| Crystal | Space group | Theory | Remark | Result | observed |
|---|---|---|---|---|---|
| BaYSe2F | P4/mmm | mBEEF | - | calculated lowest direct band-gap energy E_dir 2.522 eV | - |
| C6H2B2Cl2O4 | P-1 | r²SCAN+D4 | - | atomic volume 12.8 Å³ per atom | volume = 13.04 Å³/atom (100 K, diffraction) |
| V2FePd5 | P-4m2 | MACE-MPA-0 (machine-learned potential) | - | C44 104.9 GPa; ν (Hill average) 0.308; vL (polycrystal) 5.059 km s⁻¹; aggregate shear-wave velocity VS 2.665 km s⁻¹; Debye temperature from elastic constants 364.6 K | - |
| LaInSeTe | R3m | HSE06 | - | calculated lowest direct band-gap energy E_dir 2.091 eV; shear modulus (VRH average) 16.37 GPa; Young's modulus (Voigt–Reuss–Hill average) 41.02 GPa; C11 54.51 GPa; C12 16.09 GPa; C13 17.47 GPa | - |
| ZrFeBC | P4/nmm | LDA+SOC | not the ground state | magnetization M 0.29 μB per atom | - |
| AgCo3CuAl3 | P4mm | MACE-MPA-0 (machine-learned potential) | - | atomic volume 13.0 Å³ per atom | - |
| Na₂ZnSiSe₄ | I-4 | r²SCAN | - | atomic volume 25.5 Å³ per atom | - |
| LiTi₂C | R-3m | PBEsol | - | average DOS within approximately ±0.2 eV of the Fermi level 0.864 states/eV per atom; mean Fermi velocity ⟨vF⟩ 2.110 10⁵ m/s; spin polarization around the Fermi energy -10.95 %; largest single-site spin moment (m_max) 0.164 Bohr magnetons | - |